DFT results

Task: estimate the DFT (PBEsol) result for VO2 (I4/mmm) (+0.5% biaxial strain in the (100) plane).
Answer: cell volume per atom 23 Å^3/atom
When unstrained VO2 (P21/c) is measured, the volume is 9.84 Å³/atom (diffraction).